scheelite-type CeGeO$_{4}$
functional: HSE03
calculated lowest direct bandgap: 3.076 eV

K$_{2}$PdC$_{2}$ in No. 164
functional: GGA-PBEsol
lowest optical phonon frequency at Γ (imaginary shown as negative): 52.66 cm⁻¹

W4S3Te5 in Pm, +2% uniaxial strain along [010]
functional: r2SCAN+D3(BJ)
cell parameter a: 5.985 Å
lattice constant b: 3.425 Å
c: 14.17 Å
calculated density: 8.432 g/cm³
mean nearest-neighbor separation: 2.579 Å
minimum first-shell coordination distance d$_{min}$ of W: 2.391 Å

zinc-blende SnC
functional: DFT-LDA
formation energy from the elements: 0.78 eV atom⁻¹

InGa$_{2}$As$_{3}$ in No. 156
functional: GGA-PBEsol
mean nearest-neighbor separation: 2.479 Å
cell parameter a: 4.107 Å
c: 10.09 Å
mean distance between the arsenic site and the 4 closest atoms: 2.519 Å

GaAlSb$_{2}$ in No. 156, +2% (11$\bar{2}$0) biaxial strain
functional: GGA-PBEsol
lowest optical phonon frequency at Γ (imaginary shown as negative): 43.86 cm⁻¹

TaWMoP3 in R3
functional: r²SCAN
mean density of states in a window of roughly ±0.2 eV centred on E$_{F}$: 0.467 states/eV per atom

In$_{2}$AlP$_{3}$ in No. 119
functional: GGA-PBEsol
formation energy from the elements: -0.32 eV atom⁻¹

CdI2 in P42/nmc
functional: rVV10
volume per atom: 41.0 A^3/atom
experiment: CdI2 (P3m1): volume = 35.45 Å³/atom (diffraction)

rock-salt AlN, -2% (111) biaxial strain
functional: r²SCAN
calculated lowest direct bandgap: 7.037 eV
experiment: AlN (F-43m): smallest direct gap = 5.93 eV (film, spectroscopic ellipsometry)

Na$_{3}$Cl$_{2}$Br in No. 139
functional: GGA-PBEsol
volume per atom: 23.3 A^3/atom

YTaO4 in P21, +0.5% biaxial strain in the (010) plane
functional: GGA-PBE
strain energy: 0.391 meV atom⁻¹
mean in-plane stress σ$_{∥}$ (positive = tensile): 1.287 GPa

Sc$_{5}$InN$_{6}$ in No. 65, -3% biaxial strain parallel to (001), zero out-of-plane strain
functional: GGA-PBEsol
strain energy: 36.75 meV atom⁻¹
mean in-plane stress σ$_{∥}$ (positive = tensile): -18.46 GPa

Zn$_{3}$Cd$_{3}$Sb$_{4}$ in No. 111, under an applied pressure of 6 GPa
functional: GGA-PBE
calculated electronic band gap: 0.00 eV

BeZnSeTe in P3m1, -0.75% biaxial strain in the (0001) plane
functional: GGA-PBE
lowest optical phonon frequency at Γ (imaginary shown as negative): 61.46 cm⁻¹
mean high-frequency relative permittivity: 7.265

Sb$_{2}$As$_{2}$Se$_{3}$Te$_{3}$ in No. 6, +2.4% [100] uniaxial strain
functional: HSE06@PBE
calculated lowest direct bandgap: 0.656 eV